Computed values

According to DFT (PBEsol), a neutral Al monovacancy in AlGaMg6 (P4/mmm, No. 123) (64-atom cell, from the pure elements) has an E_f of 0.89 eV.

According to DFT (PBEsol), FeMn2 (C2/m, No. 12) has an E_form of -0.07 eV per atom.

At the DFT (r2SCAN) level, a (100)-oriented surface of Al3Ga2Mg2 (C2/m, No. 12) (4.7 Å film) shows a ⟨dNN⟩ of 2.734 Å, a vertical distance between the film's topmost and bottommost nuclei of 3.192 Å and a shortest interatomic distance of 2.641 Å.

According to hybrid DFT (HSE06), the (001) surface of ScPdSi (Pnma) (3.7 Å film) has a calculated electronic band gap of 0.00 eV. In experiments on bulk ScPdSi (Pnma), the band gap is 0 eV (a metal, no gap).

At the hybrid DFT (HSE06) level, As at the Se position (site 1 of 3) in SnCuLa3Se7 (P6_3, No. 173) (1 in 14) shows a calculated widest band gap in the vicinity of the Fermi level of 1.985 eV and a calculated energy gap between occupied and unoccupied states of 0.000 eV.

At the DFT (r2SCAN) level, Ge at the Al position (11-fold site) in Al4Pt2Cr (C2/m, No. 12) (1 in 24) shows an electronic density of states near the Fermi level (within about 0.4 eV) of 0.172 states/eV per atom, a near-EF spin polarization of -1.20 %, a net magnetic moment of the simulation cell (spin only) of 0.104 Bohr magnetons and a maximum local spin moment of 3.298 Bohr magnetons.

According to DFT (LDA), the (10-10) surface of CrRu2 (P63/mmc) (7.1 Å film) has a magnetic moment per atom of 0.21 μB per atom.

At the DFT (LDA) level, a neutral Mo monovacancy in MoV (Fd-3m, No. 227) (32-atom cell, V-rich) (remark: doubtful: it includes the strain energy of another functional's geometry) shows an E_f of 4.14 eV.

At the HISS level, Bi6AuPd (R-3, No. 148) shows a calculated electronic band gap of 0.00 eV.

At the hybrid DFT (HSE06) level, neutral Li at an interstitial site in Bi3CuO6 (P2/m, No. 10) (40-atom cell) (remark: doubtful) shows a calculated widest band gap in the vicinity of the Fermi level of 1.387 eV.

According to DFT (r2SCAN), the (001) surface of CuMoO4-III (P-1) (17.4 Å film) (remark: not the ground state) has a surface formation energy of 0.42 J/m^2.

According to DFT (PBEsol), Cd2Pb4Se5Te (P-3m1, No. 164) (remark: doubtful: the gap is so narrow that the bands may be inverted) has an orientationally averaged effective hole mass (harmonic average) of 0.177 m_e.

According to DFT (PBEsol), the (100) surface of InB4Sb5 (Imm2) (5.6 Å film) has a calculated electronic band gap of 0.00 eV.

According to hybrid DFT (HSE06), Au2Sc3Mg (P4/mmm, No. 123) has a calculated electronic band gap of 0.00 eV.

According to DFT (PBEsol), Au8Pd2Y (C2/m, No. 12) has an electronic density of states near the Fermi level (within about 0.4 eV) of 0.391 states/eV per atom, a G_VRH of 33.72 GPa, an E_Hill of 94.45 GPa, a VRH Poisson's ratio of 0.401, a longitudinal sound speed in the polycrystalline material of 3.514 km/s and an aggregate shear-wave velocity VS of 1.432 km/s.

At the WC level, a neutral Zn-on-Te antisite in Cu2ZnGeS2Te2 (Fmm2) (32-atom cell, from the pure elements) (remark: doubtful: it includes the strain energy of another functional's geometry) shows an E_f of 1.52 eV.

According to r2SCAN+D4, a neutral Sr monovacancy in CdSrCs2Cl6 (Fm-3m, No. 225) (40-atom cell) has a net magnetic moment of the simulation cell (spin only) of 1.998 Bohr magnetons and a maximum local spin moment of 0.166 Bohr magnetons.

According to HISS+SOC, a thin film exposing the (110) face of AlZnAuSc (about 9 Å thick, with Hg for the outermost Zn) has a calculated electronic band gap of 0.00 eV.

At the DFT (LDA) level, a neutral Pt vacancy (site 2 of 2) in Ti2Pt2S3Se5 (Pm) (24-atom cell) shows an electronic density of states near the Fermi level (within about 0.4 eV) of 0.386 states/eV per atom.

According to PBEsol+D3(BJ), Hf at the U position in U3As4 (I-43d, No. 220) (1 in 12) (remark: doubtful: it includes the strain energy of another functional's geometry) has a ΔE_sub of -0.73 eV.

At the PET-OMat-S (machine-learned potential) level, Cd2Ag4Ge2SeSTe6 (Pm, No. 6) shows a G_VRH of 13.11 GPa, an E_Hill of 35.31 GPa, a highest Γ-point phonon frequency of the simulation cell of 283.7 cm^-1, an energy of mixing ΔE_mix (reference states: Ag2CdGeSeTe3 and Ag2CdGeSTe3, both in space group Ama2) of -0.267 meV/atom, a VRH Poisson's ratio of 0.347 and a longitudinal sound speed in the polycrystalline material of 3.163 km/s.

According to optB88-vdW, the (010) surface of HfZr2N (Immm) (10.9 Å film) has an electronic density of states near the Fermi level (within about 0.2 eV) of 0.721 states/eV per atom.

According to r2SCAN+SOC, Al2AgTi (I-4m2, No. 119) has an E_form of -0.16 eV per atom.

At the HSE12s level, a (101)-oriented surface of MgBa (P4/mmm, No. 123) (12.1 Å film) shows a calculated electronic band gap of 0.00 eV.

At the DFT (LDA) level, a (001)-oriented surface of AgS2 (Pa-3, No. 205) (12.2 Å film) shows an electronic density of states near the Fermi level (within about 0.2 eV) of 0.517 states/eV per atom.

According to rev-vdW-DF2, the (100) surface of HfAgGe2 (P4/nmm) (7.7 Å film) has a work function Φ of 4.72 eV.

At the DFT (PBEsol) level, a neutral Zr vacancy in Zr2Pd9Cu (P4/mmm) (24-atom cell) shows an electronic density of states near the Fermi level (within about 0.4 eV) of 0.893 states/eV per atom.

According to DFT (PBEsol), MoTa2N3 (P-6m2, No. 187) has a C33 of 758.3 GPa, a C44 of 171.4 GPa, a VRH Poisson's ratio of 0.261, a longitudinal sound speed in the polycrystalline material of 6.936 km/s, an aggregate shear-wave velocity VS of 3.944 km/s and a θD^el of 598.0 K.

According to TASK, a (100)-oriented surface of Al2FeMn (I-4m2, No. 119) (7.2 Å film) has a magnetic moment per atom of 1.48 μB per atom.

According to PET-OMAD-S (machine-learned potential), GaCuPdHf (F-43m, No. 216) has a bulk modulus of 146 GPa.

At the MS-PBEl level, a thin film exposing the (010) face of IrTi (about 8 Å thick ({110} on the underlying tetragonal axes), with Pt for the outermost Ir) shows an electronic density of states near the Fermi level (within about 0.2 eV) of 1.173 states/eV per atom.

According to DFT (r2SCAN), the (100) surface of RuIr2Co (I4/mmm) (3.7 Å film) has a calculated electronic band gap of 0.00 eV.